Calculated properties

Experiment gives Tc (P63/mmc) a volume of 14.30 Å³/atom (diffraction). hcp technetium was studied in r2SCAN meta-GGA, where its volume equals 14.2 Å³ per atom. Within DFT (PBEsol), sodium indate (R3̄m) ((0001) in-plane biaxial strain of +3.6%) is found to have a shear modulus (Hill average) of 50.79 GPa, a Young's modulus (Hill average) of 125.4 GPa, an elastic constant C11 of 180.5 GPa, an elastic constant C12 of 55.78 GPa and an elastic constant C13 of 34.81 GPa.